First-principles data

Within DFT-r2SCAN, Ge2 Si2 Ta1 W1 (Cm) is found to have a Ta-site bond length averaged over the 10 nearest neighbours of 2.709 Å. NaPbTlBr6 (P312) was studied in DFT-HSE06, where its volume equals 35 Å3/atom. Within DFT-HSE06, Al3 Ca2 In1 O8 (Pm) is found to have a formation energy of -2.8 eV/atom. Ca3Al (P-6m2) was studied in BEEF-vdW, where its volume equals 36 Å3/atom. Ba2Ca2As2O (I4/mmm) was studied in DFT-HSE06, where its calculated smallest direct gap equals 1.123 eV, its harmonic mean of the directional hole effective masses equals 0.291 m₀, its Hill shear modulus equals 33.99 GPa, its isotropic Young's modulus in the Voigt–Reuss–Hill (VRH) scheme equals 82.71 GPa, its elastic stiffness c11 equals 103.7 GPa and its elastic stiffness c12 equals 32.27 GPa. Within rVV10, Zn6Te5S (Cm) is found to have a K_0 of 26 GPa. Within PET-OMat-S (machine-learned potential), Cs1 Cu1 Mg1 Se2 (Cmme) is found to have a volume of 30 Å3/atom. Hf1 O7 Si2 V1 (C2) (1.5 GPa) was studied in PET-OMat-S (machine-learned potential), where its lowest zone-center optical phonon frequency (negative if imaginary) equals 133.6 cm⁻¹. Within MS-B86bl, HfPtO4 (I41md) is found to have a harmonic mean of the directional hole effective masses of 1.636 m₀. Cr1 Ru1 Ta1 V1 (P4mm) was studied in DFT-r2SCAN, where its volumetric mass density equals 11.44 g/cm^3, its mean nearest-neighbour (NN) spacing equals 2.590 Å, its a equals 3.028 Å, its lattice parameter c equals 6.093 Å and its V-site bond length averaged over the 14 nearest neighbours equals 2.779 Å. Within DFT-r2SCAN, C3 Hf2 Ti1 (I4/mmm) (lattice fixed to that of Ta2TiC3) is found to have an electronic density of states near the Fermi level (within about 0.2 eV) of 0.116 states/eV per atom. Be1 Cd2 S1 Te2 (P63mc) was studied in DFT-PBEsol (remark: doubtful: the gap is so narrow that the bands may be inverted), where its harmonic mean of the directional hole effective masses equals 0.280 m₀. Within DFT-PBEsol, In1 Li1 Se3 Zn1 (P1) is found to have a maximum zone-centre vibrational frequency of the computational cell of 387.2 cm⁻¹. Cu2GeCl6 (R-3) (on the lattice of Cu2SnCl6) was studied in HSE06+D3, where its mean nearest-neighbour (NN) spacing equals 2.273 Å and its Ge-site bond length averaged over the 6 nearest neighbours equals 2.323 Å. Co2 Fe3 (C2/m) was studied in DFT-PBEsol, where its magnetization M equals 2.2 μB per atom. Au1 Ge1 Rh2 (P4/mmm) (lattice fixed to that of Rh2CuGe) was studied in DFT-HSE06, where its lowest zone-center optical phonon frequency (negative if imaginary) equals 50.38 cm⁻¹. Experimentally, SiS2 (Ibam) has a volume of 24.96 Å³/atom (diffraction). Within PET-OMat-S+D3(BJ) (machine-learned potential), orthorhombic SiS2 is found to have a volume of 24 Å3/atom. K2CuAuO4 (Amm2) (on the lattice of Rb2CuAuO4) was studied in MACE-MPA-0+D3(BJ) (machine-learned potential), where its lowest zone-center optical phonon frequency (negative if imaginary) equals 67.20 cm⁻¹. Within DFT-r2SCAN, Al5 Ir1 (Pmmm) ((010) plane strained biaxially by +0.8%) is found to have a lowest zone-center optical phonon frequency (negative if imaginary) of 115.0 cm⁻¹. Sb2Al2N3P (P3m1) was studied in SevenNet-l3i5 (machine-learned potential) (remark: doubtful: it relaxed to a cell whose proportions differ from the given one's by over 8%), where its volume equals 15 Å3/atom. Ba4Y3LuO10 (Cm) (-1% biaxial strain in the (010) plane) was studied in DFT (LDA), where its calculated band gap E_g equals 2.5 eV. Within DFT-HSE06, LaZr2Ir2 (I4/mmm) is found to have a lowest zone-center optical phonon frequency (negative if imaginary) of 73.81 cm⁻¹. Rb2PtTe2 (Immm) was studied in DD-RSH-CAM, where its calculated smallest direct gap equals 2.620 eV. Within DFT-r2SCAN, Al3 As3 Ga1 Sb1 (Cm) is found to have a formation energy of -0.5 eV/atom.